We ran DFT-r2SCAN on Li3Ag2AuGa6O12 [C2/m] and found that its net magnetization is 0.0 μB per atom.
When CaPt3O4 [Pm-3n] is calculated with DFT-r2SCAN, the bulk modulus B0 is 208 GPa.
We ran DFT-PBEsol on CuRh2Te4 [C2/m, no. 12] and found that its G is 31 GPa and its E-modulus is 83 GPa.
When niobium indium carbide MAX phase is calculated with DFT-r2SCAN, the crystallographic density Dx is 8.21 g/cm³, the energy relative to competing phases is -48 meV atom⁻¹, the cohesive energy (E_coh) is 6.24 eV/atom and the D(EF) is 0.42 per eV per atom. In the lab, it shows a density of 8.29 g/cm³ (X-ray diffraction).
When NaTa7Nb2W4Se2 [P4/mmm, no. 123] is calculated with DFT-r2SCAN, the bulk modulus B0 is 146 GPa.
We ran DFT-r2SCAN on a MgCdHf2N4(1 1 0) slab [P2/c, no. 13] and found that its surface energy per unit area is 1.3 J m-2.
When the (001) surface of Zr4PdCuGe4P2S2 [P-4m2] is calculated with the study of adsorption in HSE06 (starting from r²SCAN's structures), the energy of hydrogen adsorption with the Heyd–Scuseria–Ernzerhof (HSE06) functional is 0.96 eV, the CO adsorption energy (HSE06) is -0.39 eV and the ΔE_ads(H) − ΔE_ads(CO) (HSE06) is 1.34 eV.
We ran r²SCAN+rVV10 on Cs2SiF6 [Fm-3m] and found that its volume is 19 Å3/atom. As measured, it has a volume of 19.52 Å³/atom (diffraction).
We ran the study of doping limits (r²SCAN+rVV10, against HSE06's band edges) on InGaTe2 [Pnma, no. 62] and found that its p-type pinning level E_pin − E_VBM is -0.85 eV.
When a TaCoSi(2 1 0) slab [Pnma, no. 62] (spin polarisation off) is calculated with DFT-PBEsol, the electron work function is 4.7 eV.
We ran r²SCAN+rVV10 on Al6AsP5 [C2, no. 5] and found that its E_f is -0.7 eV/atom.
When Sb2O5 [P21/c] is calculated with DFT-HSE06, the computed band gap is 2.7 eV. When Sb2O5 (phase not stated) is measured, the band gap is 3.0 eV (anodic passive film on the metal).
When Zn2As2O7 [C2/c] is calculated with DFT-r2SCAN, the crystallographic density Dx is 4.84 g/cm³, the energy relative to competing phases is 0 meV atom⁻¹ and the cohesive energy (E_coh) is 4.08 eV/atom.
We ran DFT-HSE06 on Be2TeSe [Cmmm, no. 65] and found that its computed Eg^dir is 3.27 eV.
We ran DFT-HSE06 on Zn7TlAlGe7As16 [P-4, no. 81] and found that its computed band gap is 0.6 eV.
We ran r²SCAN+U on Ba2Sr2Ni8CrV7O32 [P1, no. 1] and found that its computed band gap is 1.0 eV.